Simulation summary

Crystal; Symmetry; System; Method; Remark; Result; observed
tetragonal AcInOSe2; P4/nmm, no. 129; -; HSE; -; m_e* 0.83 m_e; -
rhombohedral BeMg3S2Se2; R3m, no. 160; -; GGA-PBEsol; -; hole effective mass (harmonic mean over directions) 0.572 m_e; -
trigonal CNSi2V4; P-3m1, no. 164; -; MS1; -; mean atomic volume 11.2 Å³/atom; -
triclinic AgI6Na; P-1, no. 2; -; r2SCAN+SOC; -; mean atomic volume 45.0 Å³/atom; -
tetragonal CuMgScZn; P4/nmm, no. 129; -; r²SCAN; -; "density ρ 4.825 g/cm^3; average nearest-neighbor distance 2.784 Å"; -
tetragonal MnNa2Se4Sn; I-4, no. 82; -; PBEsol+SOC; -; net magnetization 0.00 μB/atom; -
orthorhombic BeCu2GeS4; Aem2, no. 39; -; HSE; -; "E_onset (α = 10 μm⁻¹) 3.093 eV; optical reflectance for 589 nm light 21.13 %; refractive index n (λ = 589 nm) 2.701; imaginary refractive index (589 nm) 0.003; refractive index n (λ = 193 nm) 2.827; imaginary refractive index (193 nm) 1.325"; -
hexagonal GeMnRu; P63/mmc, no. 194; -; r²SCAN; doubtful; E_f -0.25 eV per atom; -
monoclinic S5Se3Ta4; Cm, no. 8; Cm atomic arrangement with 58% mixed pairs; TM; doubtful: it includes the strain energy of another functional's geometry; E_f -1.01 eV per atom; -
monoclinic CdPbSe6Sn4; P2/m, no. 10; -; HSE; doubtful: it includes the strain energy of another functional's geometry; E_f -0.45 eV per atom; -
Eu2MgZnAl6; C222; +3% biaxial strain in the (100) plane; r²SCAN; -; net magnetization 1.42 μB/atom; -
tetragonal Fe2MnNi5; I4/mmm, no. 139; -1% equibiaxial strain in (001); GGA-PBEsol; -; mean atomic volume 10.7 Å³/atom; -
monoclinic CoSi2Zr2; C2/m, no. 12; +1.5% uniaxial strain parallel to [001]; r²SCAN; -; "distance from Co to its farthest first-shell neighbor 2.408 Å; mean lateral strain ε_lat -0.351 %"; -
orthorhombic BCu2InSe4; Aem2, no. 39; -; r²SCAN; doubtful: the gap is so narrow that the bands may be inverted; m_e* 0.09 m_e; -
BaSnO3; R-3; at 10 GPa; r²SCAN; -; m_e* 0.38 m_e; BaSnO3 (Pm-3m): electron mass 0.35 m_e (film, 9e+19 carriers per cm³, La-doped, heteroepitaxial on SrTiO3, IR spectroscopy)
orthorhombic AlSn4Tl3; Cmmm, no. 65; -; HSE; -; theoretical energy band gap 0.00 eV; -
Ba2LaTaO6; R-3; -; GGA-PBEsol; -; theoretical E_g (direct) 3.779 eV; -
stillwellite-type lead borophosphate; -; -; MACE-MPA-0 (machine-learned potential); -; mean atomic volume 12.4 Å³/atom; volume 11.55 Å³/atom (diffraction)
rhombohedral F6InRh; R-3, no. 148; -; LDA; -; "c33 105.9 GPa; c44 48.67 GPa; isotropic Poisson ratio (VRH) 0.321; longitudinal sound speed in the polycrystalline material 4.336 km/s; S-wave velocity of the polycrystalline material 2.225 km/s; Debye temperature (elastic) 324.6 K"; -
hcp aluminium; P63/mmc, no. 194; -; r²SCAN; -; bulk modulus 89 GPa; Al (Fm-3m): bulk modulus 70 GPa
tetragonal AlMn5Tl2; I4/mmm, no. 139; -; MACE-MPA-0 (machine-learned potential); "not the ground state; doubtful: it relaxed to a cell whose proportions differ from the given one's by over 8%; without LO-TO splitting"; highest phonon wavenumber at q = 0 (without LO–TO splitting) 270 cm^-1; -
monoclinic Co4Ir3Ru; Cm, no. 8; -; HSEsol; -; theoretical energy band gap 0.00 eV; -
tetragonal Ir8MnRe; P4/m, no. 83; spiral magnetic structure, 120° turn angle; AM05; -; largest atomic spin magnetic moment 2.371 μB; -
orthorhombic Al7Co5; Amm2, no. 38; under +4.5% shear between [100] and [010]; MACE-MPA-0 (machine-learned potential); -; "strain energy E_s 7.714 meV per atom; τ 4.295 GPa"; -